Computed values

HSE run on Mg2CuAlSe4 (space group I-4), at 6 GPa finished: volume per atom = 22.0 A^3/atom
rigid-ion Morse (force field) run on BaZrO3 (space group I4/mcm) (remark: doubtful) finished: volume per atom = 14.8 A^3/atom [experiment: BaZrO3 (Pm-3m): volume 14.73 Å³/atom (diffraction)]
SevenNet-0 (machine-learned potential) run on trigonal VWZn (space group P3m1) finished: volume per atom = 14.7 A^3/atom
HSEsol run on monoclinic Ti₂WAl₂ (space group C2/m), +2.4% biaxial strain parallel to (001) finished: volume per atom = 16.1 A^3/atom
PET-MAD-S 1.6 (machine-learned potential) run on Ta2Ir (space group I4/mmm) finished: volume per atom = 16.9 A^3/atom
LDA run on Mg3NbAu4 (space group P4/mmm) finished: volume per atom = 16.7 A^3/atom
MACE-MPA-0 (machine-learned potential) run on PbZn4Se5 (space group I4/mmm) finished: volume per atom = 21.8 A^3/atom
PET-OMAD-S (machine-learned potential) run on 21H-SiC (space group P3m1), -1.5% biaxial strain in the (0001) plane finished: volume per atom = 10.1 A^3/atom [experiment: unstrained SiC (R3m): volume 10.33 Å³/atom (diffraction)]
r²SCAN run on trigonal Au₅Ag₄Sb (space group P3m1), at 8 GPa finished: volume per atom = 19.1 A^3/atom
MACE-MPA-0 (machine-learned potential) run on orthorhombic Mo₃CAs (space group Cmcm), +1.5% biaxial strain parallel to (001) finished: volume per atom = 13.4 A^3/atom
HSE12 run on orthorhombic ordered Sn₀.₆Si₀.₁Ge₀.₃ (space group Imm2) finished: volume per atom = 29.4 A^3/atom
MACE-MPA-0 (machine-learned potential) run on tetragonal HfPd₂In (space group P4/mmm), +0.8% biaxial strain parallel to (001) finished: volume per atom = 18.6 A^3/atom
r²SCAN run on monoclinic Ge₃Si₂C (space group Cm) finished: volume per atom = 17.6 A^3/atom
rVV10 run on C5H10N2NiO8 (space group P-1) finished: volume per atom = 9.3 A^3/atom [experiment: volume 9.37 Å³/atom (200 K, diffraction)]
r²SCAN run on rhombohedral BFO, -1% biaxial strain parallel to (11-20) finished: volume per atom = 12.3 A^3/atom [experiment: unstrained BiFeO3 (R3c): volume 12.40 Å³/atom (10 K, diffraction)]
GGA-PBEsol run on tetragonal SrNi₂P₂ (space group I4/mmm), +1.2% biaxial strain parallel to (110) finished: volume per atom = 16.2 A^3/atom